First-principles data

## Hg2STe (space group #115)
PET-OMat-S+D3(BJ) (machine-learned potential) results
enthalpy of mixing ΔH_mix from the F-43m end members HgTe and HgS: 21.34 meV per atom

## N3Sc2Ti (space group #71)
DFT (PBE) results
cell volume per atom: 10.8 Å³/atom

## In2S3(11-20) surface (space group #148), 12.9 Å thick layer
PBE+D3 results
remark: doubtful: it includes the strain energy of another functional's geometry
surface energy: 0.50 J/m^2

## wurtzite CdTe(11-20) surface (space group #186), 6.9 Å thick layer
DFT (PBEsol) results
surface energy: 0.25 J/m^2

## CdMn3Te4 (space group P-3m1)
DFT (PBE) results
remark: not the ground state
bulk modulus B_0: 49 GPa

## CdInGaO4 (space group Imma)
DFT (PBE) results
cell volume per atom: 13.1 Å³/atom

## As2Ga3InSb2 (space group #38)
DFT (r2SCAN) results
E_f: -0.28 eV atom⁻¹

## In3PSb2 (space group #156), substitutional S on the Sb site (site 1 of 2), 1 out of 8
r²SCAN+D4+SOC results
density of states within about 0.4 eV of the Fermi energy: 0.122 states/eV per atom

## CGe3Si2 (space group #156)
DFT (PBEsol) results
cell volume per atom: 18.2 Å³/atom

## MoS4W (space group #51), two-dimensional structure, N = 4 layers
PBE0@PBE results
computed E_g (direct): 2.753 eV
experiment: bulk Mo0.5W0.5S2 (alloy, 2H, P63/mmc): smallest direct gap = 1.94 eV (80 K, reflectance spectroscopy)

## CuO2Sn(100) surface (space group #129), 7.7 Å thick layer
DFT (PBEsol) results
density of states within about 0.2 eV of the Fermi energy: 0.388 states/eV per atom

## Mg2O3Zn (space group #164)
LAK results
computed widest DOS gap near the Fermi level E_F: 4.126 eV
computed HOMO-LUMO energy gap ΔE_HL: 4.126 eV

## KMgAs (space group P63mc), (11-20) surface, 4.5 Å film
DFT (PBEsol) results
computed electronic band gap: 1.03 eV

## AuInLa (space group #189), substitutional Ag on the Au site (next to 6 In and 3 La), 1 out of 9
SevenNet-0 (machine-learned potential) results
remark: doubtful: it relaxed to a cell whose proportions differ from the given one's by over 8%
substitutional energy: 0.81 eV

## HfO4Ti(001) surface (space group #12), 6.5 Å thick layer
DFT (PBE) results
surface energy: 0.46 J/m^2

## face-centered cubic Pt(001) surface, 13.9 Å thick layer
DFT (PBE) results
work function Φ: 5.67 eV
experiment: Pt (fcc, Fm-3m): work function = 5.65 eV (298 K)